DFT (PBEsol) run on Ag2CuIn [P3m1], (11-20) surface, 8.9 Å film finished: calculated E_g = 0.00 eV
HSE03 run on Bi2Sb2S3Te3, Pb(Sb) defect (6-fold site) in a sheet, site fraction 1/4 (remark: doubtful) finished: net spin magnetic moment per cell = 1 Bohr magnetons
MACE-MPA-0+D3(BJ) (machine-learned potential) run on rhombohedral HfZn2GeO6 [R3] finished: Voigt–Reuss–Hill shear modulus = 88.87 GPa, Young's modulus E in the Hill approximation = 230.3 GPa, maximum zone-centre phonon frequency ω_max of the modelled cell = 727.4 cm^-1, enthalpy of mixing ΔH_mix from the R3c end members ZnHfO3 and ZnGeO3 = -5.183 meV atom⁻¹, Voigt-Reuss-Hill Poisson ratio ν_VRH = 0.296, polycrystalline longitudinal sound velocity = 6.432 km s⁻¹
PET-OMat-S+D3(BJ) (machine-learned potential) run on cubic NaSi2(001) [P4_132], 8.0 Å slab finished: surface energy per unit area = 0.63 J/m^2
DFT (PBEsol) run on monoclinic NiFe2C [Cc] finished: avg. distance from Ni to its 2 NNs = 1.886 Å, avg. distance from Fe to its 2 NNs = 1.870 Å
PET-MAD-S 1.6 (machine-learned potential) run on orthorhombic NbTaHf2ZrN5 [Imm2] (remark: doubtful: the cell and its end members may not have kept one structure) finished: enthalpy of mixing ΔH_mix from the Imm2 end members ZrHf2Nb2N5 and ZrHf2Ta2N5 = -0.424 meV atom⁻¹
r2SCAN meta-GGA run on wurtzite gallium(III) antimonide(10-10), 15.2 Å slab finished: surface energy per unit area = 0.48 J/m^2
DFT (PBE) run on B2 RuSc(110), 9.1 Å slab finished: mean nearest-neighbor separation = 2.723 Å, slab thickness between the outermost nuclei = 6.715 Å, closest atom–atom distance = 2.722 Å
r2SCAN meta-GGA run on cobalt disilicide, thin (111)-oriented layer, with a thickness of about 9 Å finished: density of electronic states g(E) within roughly 0.2 eV on either side of the Fermi level = 0.660 states/eV per atom
PBE0 run on monoclinic In3AlP2Sb2 [Cm] finished: calculated E_g = 1.45 eV
HSE06@PBE run on Ga2TeSe [P63mc], sheet, 3 layers finished: calculated minimum direct band gap = 1.344 eV [measured: GaTe0.5Se0.5 (alloy, monoclinic, C2/m): band gap 1.8 eV (nanostructure, photoluminescence)]
DFT (PBE) run on B2 CuY, La(Y) defect, doped with 3.7% lanthanum finished: density of electronic states g(E) within roughly 0.4 eV on either side of the Fermi level = 0.688 states/eV per atom
DFT (PBEsol) run on rhombohedral PdRh [R-3m] finished: V/N = 14.0 Å3/atom
MS2 run on cubic AlY3F12 [Im-3m] finished: CBM effective mass = 0.62 m_0
DFT-LDA run on rock-salt ZrC [Fm-3m], N substituting for C, 1 in 16 (remark: doubtful: it includes the strain energy of another functional's geometry) finished: substitutional energy = -3.03 eV
DFT (PBE) run on AgAl3, (010) film, about 12 Å thick ({110} on the underlying cubic axes), with Ni for the outermost Ag (remark: doubtful) finished: density of electronic states g(E) within roughly 0.2 eV on either side of the Fermi level = 0.464 states/eV per atom
r2SCAN meta-GGA run on w-boron nitride(11-20) [P6_3mc], 5.1 Å slab finished: IP = 6.83 eV
DFT (PBE) run on monoclinic Sn2Si3Ge5 [Cm], neutral Ge(Si) defect (site 2 of 3), simulation box of 30 atoms finished: average outward displacement of the defect's nearest neighbors = 0.051 Å, maximum host-atom displacement Δr_max = 0.053 Å
DFT (PBE) run on monoclinic SnGeSi(100) [C2/m], 6.2 Å thick hydrogen-passivated film finished: calculated minimum direct band gap = 0.967 eV
DFT (PBE) run on trigonal Cu3BeO4 [P3m1], N(O) defect (site 1 of 4), doped with 6.25% nitrogen finished: density of electronic states g(E) within roughly 0.4 eV on either side of the Fermi level = 0.825 states/eV per atom, net spin magnetic moment per cell = 0.038 Bohr magnetons, highest spin magnetic moment among all atomic sites = 0.005 Bohr magnetons
DFT (PBEsol) run on monoclinic MoTiZrSi6 [P2], Y(Zr) defect, site fraction 1/4 finished: substitutional energy = 1.65 eV
DFT (PBEsol) run on rhombohedral PbSiGe2(11-20) [R3m], 6.2 Å slab finished: mean nearest-neighbor separation = 2.525 Å, slab thickness between the outermost nuclei = 5.117 Å, closest atom–atom distance = 2.431 Å
SCAN run on monoclinic Cd12Se9Te2S [Cm] finished: enthalpy of mixing ΔH_mix from the Cm end members Cd4Se3Te and Cd4Se3S = -2.201 meV atom⁻¹
DFT (PBEsol) run on MgFe2O3 [I4/mmm], (001) surface, 6.4 Å film finished: mean nearest-neighbor separation = 2.100 Å, slab thickness between the outermost nuclei = 4.291 Å, closest atom–atom distance = 2.100 Å